Simulation summary

Hf3SiO8 (P2/m), 12 GPa by GGA-PBEsol -> average volume per atom 11 Å3/atom
cubic PdSe2, -0.75% (110) biaxial strain by DFT-LDA -> calculated bandgap energy 0.0 eV [lab value: PdSe2 (orthorhombic, Pbca): band gap = 0.4 eV (polycrystal, thermal gap, p-type)]
ordered Ge0.75Si0.25O2 (P2), uniaxially strained by +4.5% along [100] by HSE06@PBE -> calculated direct band gap 3.674 eV
SnCdS2 (P4/mmm) by GGA-PBEsol -> volumetric mass density 5.680 g/cm^3, mean nearest-neighbour (NN) spacing 2.782 Å, unit-cell edge length a 3.939 Å, unit-cell parameter c 5.563 Å, avg. NN distance at the Sn site (6 neighbors) 2.784 Å
ZnSeO3 (Pbca) by GGA-PBE -> average electron effective mass 0.94 m_0
BaPbTiSnO6 (P42/mmc), -1.6% uniaxial strain along [001] by RPBE -> average electron effective mass 0.65 m_0
YPt2SnP (P4/nmm) by GGA-PBEsol -> density of states N(E) averaged over approximately E_F ± 0.2 eV 0.427 states/eV per atom
PdS (P42/mmc) by GGA-PBEsol -> volumetric mass density 6.256 g/cm^3, mean nearest-neighbour (NN) spacing 2.310 Å, unit-cell edge length a 3.474 Å, unit-cell parameter c 6.092 Å, avg. NN distance at the Pd site (4 neighbors) 2.310 Å [lab value: PdS (vysotskite, P42/m): density = 6.69 g/cm³]
MgZnSSe (P3m1), -2% biaxial strain in the (0001) plane by GGA-PBE -> perpendicular strain ε_⊥ along the (0001) normal 1.377 %
CrMnSb2O6 (R3) by PBE+U -> net spin moment 0.7 μB/atom
Ti2HfCN2 (I4/mmm), uniaxially strained by -1.5% along [001] by GGA-PBEsol -> density of states N(E) averaged over approximately E_F ± 0.2 eV 0.355 states/eV per atom, strain-induced change in total energy 4.544 meV/atom, uniaxial stress (tension positive) -9.776 GPa
Cs4TiSnCl12 (P4/mmm) by GGA-PBEsol (remark: doubtful) -> harmonic mean of the directional hole effective masses 2.355 m_0
Fe3IrPtNi (P4mm) by r²SCAN (remark: not the ground state) -> calculated bandgap energy 0.0 eV
In2BSb3 (P-3m1), +1% (11-20) biaxial strain by GGA-PBEsol -> density of states N(E) averaged over approximately E_F ± 0.2 eV 0.441 states/eV per atom, average of the two in-plane principal stresses (tension taken as positive) 0.928 GPa
zinc-blende CdSe (F-43m), 8 GPa by PET-OMAD-S (machine-learned potential) (remark: without LO-TO splitting) -> highest-frequency Γ mode without LO–TO splitting 206 cm-1 [lab value: CdSe (zincblende, F-43m) at ambient pressure: zone-centre TO phonon = 169 cm⁻¹ (300 K)]
orthorhombic tridymite (SiO2) (C2221), -1.5% uniaxial strain along [010] by PET-OMAD-S (machine-learned potential) -> average volume per atom 15 Å3/atom [lab value: unstrained SiO2 (C2221): volume = 15.08 Å³/atom (diffraction)]